Computed values

## MoMnZnAl$_{9}$ in P-6m2, hexagonal
PBE results
ρ$_{calc}$: 3.951 g/cm3
average nearest-neighbor distance ⟨d$_{NN}$⟩: 2.640 angstrom
cell parameter a: 8.762 angstrom
lattice constant c: 2.902 angstrom
⟨d$_{NN}$⟩ (Zn site, 14-fold coordination): 3.087 angstrom

## MgO in R-3m
LDA (VWN) results
calculated energy band gap: 4.06 eV
experiment: MgO (Fm-3m): band gap 7.8 eV

## hexagonal diamond Si in P6$_{3}$/mmc, hexagonal
modified Tersoff (force field) results
remark: without LO-TO splitting
highest-frequency Γ mode without LO–TO splitting: 620 cm⁻¹
experiment: highest zone-centre phonon 516 cm⁻¹ (4-layer polytype, powder, Raman at room temperature)

## La-123 (Ba$_{2}$LaCu$_{3}$O$_{7}$), +0.8% (001) biaxial strain
CHGNet 0.3.0 (machine-learned potential) results
energy difference ΔE with respect to the unstrained lattice: 1.081 meV per atom
average in-plane stress (tensile positive): 1.421 GPa

## CoMnAs$_{2}$ in Pmn2$_{1}$, orthorhombic, at 16 GPa
MACE-MPA-0 (machine-learned potential) results
volume: 12.7 Å^3/atom

## B$_{2}$NP in P3m1, trigonal
r2SCAN results
minimum optical phonon frequency ω$_{min}$ at the Γ point (imaginary modes negative): 286.6 cm⁻¹

## Ag$_{2}$PdSn in Pm, monoclinic
r2SCAN results
mean density of states in a window of roughly ±0.2 eV centred on E$_{F}$: 0.336 states/eV per atom

## Rb$_{3}$Co$_{2}$O$_{4}$ in Cmcm, orthorhombic
PBE+U results
formation enthalpy: -1.45 eV/atom

## orthorhombic WMoIr2O8 in Pmmm, #47
TPSS results
remark: doubtful: it includes the strain energy of another functional's geometry
formation enthalpy: -1.31 eV/atom

## tetragonal ErNi4P2 in P42/mnm
PBE results
volume: 12.8 Å^3/atom

## MoO$_{3}$, sheet, ε$_{biax}$ = +1.5% in plane
PBEsol results
average nearest-neighbor distance ⟨d$_{NN}$⟩: 1.763 angstrom
vertical distance between the top and bottom atoms: 6.176 angstrom
shortest O–X distance (X in the first shell): 1.673 angstrom
longest O–neighbour distance in the first coordination sphere: 1.950 angstrom

## In$_{3}$AlSb$_{2}$P$_{2}$ in Amm2, orthorhombic
r2SCANh results
calculated min. direct gap: 0.674 eV

## Ba$_{2}$FeTaO$_{6}$ in P4/mmm, tetragonal, +3% (001) biaxial strain
PBE results
remark: not the ground state
volume: 14.2 Å^3/atom

## YAgO$_{2}$ in P6$_{3}$/mmc, hexagonal
PBE results
static dielectric constant κ: 11.0

## zinc blende Si$_{0.5}$Ge$_{0.5}$ in F-43m, cubic, [110], [001] shear strain component = +1.12%
PET-OMat-S (machine-learned potential) results
energy difference ΔE with respect to the unstrained lattice: 0.573 meV per atom
shear stress σ$_{s}$: 0.739 GPa

## Sr2RuNbO6 in I4/m
PBE results
magnetization M: 0.10 Bohr magnetons per atom

## L12 Pd$_{3}$Au, +2% (110) biaxial strain
PW91 results
mean density of states in a window of roughly ±0.2 eV centred on E$_{F}$: 1.336 states/eV per atom

## CdC$_{2}$Se$_{2}$ in Pc, monoclinic
PET-OMAD-S (machine-learned potential) results
Voigt–Reuss–Hill shear modulus: 29.04 GPa
VRH-averaged elastic modulus E: 75.49 GPa

## HfTi$_{2}$VSi$_{4}$ in Pmm2, orthorhombic
MACE-MPA-0 (machine-learned potential) results
formation enthalpy: -0.44 eV/atom

## Ga$_{4}$Al$_{2}$P$_{3}$As$_{3}$ in P3m1, trigonal, uniaxial strain ∥ [11-20]: -0.5%
r2SCAN results
cell parameter a: 3.922 angstrom
lattice constant c: 19.41 angstrom
ρ$_{calc}$: 4.191 g/cm3
average nearest-neighbor distance ⟨d$_{NN}$⟩: 2.396 angstrom
shortest As–X distance (X in the first shell): 2.418 angstrom
longest As–neighbour distance in the first coordination sphere: 2.459 angstrom

## PbCdS$_{2}$ in P3m1, trigonal
r2SCAN results
cell parameter a: 4.197 angstrom
lattice constant c: 7.853 angstrom
ρ$_{calc}$: 5.319 g/cm3
average nearest-neighbor distance ⟨d$_{NN}$⟩: 2.617 angstrom

## beta-Ge$_{3}$N$_{4}$
HSE06@PBE results
calculated min. direct gap: 3.855 eV

## Co2Pd in P-3m1, +1.5% biaxial strain in the (0001) plane, other dimensions held
MACE-MPA-0 (machine-learned potential) results
energy difference ΔE with respect to the unstrained lattice: 7.414 meV per atom
average in-plane stress (tensile positive): 5.974 GPa

## Li7Sn2 in Cmmm, +0.5% uniaxial strain along [010]
r2SCAN+rVV10 results
volume: 17.7 Å^3/atom
experiment: unstrained Li7Sn2 (Cmmm): volume 17.84 Å³/atom (diffraction)

## WMo$_{3}$S$_{4}$Te$_{4}$ in Pm, monoclinic, -3% (001) biaxial strain
rev-vdW-DF2 results
volume: 20.8 Å^3/atom

## Cd$_{4}$Zn$_{4}$STe$_{7}$ in Cm, monoclinic
MACE-MPA-0+D3(BJ) (machine-learned potential) results
minimum optical phonon frequency ω$_{min}$ at the Γ point (imaginary modes negative): 23.72 cm⁻¹

## B1 MgTe
PBE+SOC results
Voigt–Reuss–Hill shear modulus: 30.54 GPa
VRH-averaged elastic modulus E: 75.06 GPa
elastic constant C$_{11}$: 88.80 GPa
elastic constant C$_{12}$: 24.76 GPa
elastic constant C$_{44}$: 29.60 GPa

## La$_{2}$Ni$_{3}$Si$_{6}$ in Cmcm, orthorhombic
PBE results
maximum site-projected spin moment: 0.000 μ_B

## cubic GaP
r2SCAN results
Poisson's ratio (Voigt–Reuss–Hill average): 0.243
empirically predicted hardness H$_{V}$: 8.466 GPa
aggregate compressional wave velocity V$_{P}$: 6.374 km/s
polycrystalline transverse sound velocity: 3.713 km/s
Debye temperature (elastic): 447.6 K
experiment: Poisson's ratio 0.244 (isotropic average of measured elastic constants), Knoop hardness 964 kgf/mm², or 9.45 GPa (zincblende), longitudinal speed of sound 6.32 km/s (298 K), transverse speed of sound 3.75 km/s, Debye temperature 446 K (sphalerite)

## AgAl$_{3}$ in P4/mmm, tetragonal, -3% (001) biaxial strain
EAM (force field) results
energy difference ΔE with respect to the unstrained lattice: 10.38 meV per atom
average in-plane stress (tensile positive): -3.314 GPa

## Cd$_{5}$ZnS$_{6}$ in P3m1, trigonal, -0.5% (0001) biaxial strain
PBE results
energy difference ΔE with respect to the unstrained lattice: 0.307 meV per atom
average in-plane stress (tensile positive): -0.465 GPa

## ordered W$_{0.25}$Mo$_{0.75}$S$_{2}$ in Imm2, orthorhombic
PBE+D3(BJ) results
cell parameter a: 3.150 angstrom
lattice parameter b: 24.16 angstrom
lattice constant c: 5.456 angstrom
ρ$_{calc}$: 5.824 g/cm3
average nearest-neighbor distance ⟨d$_{NN}$⟩: 2.400 angstrom
shortest S–X distance (X in the first shell): 2.399 angstrom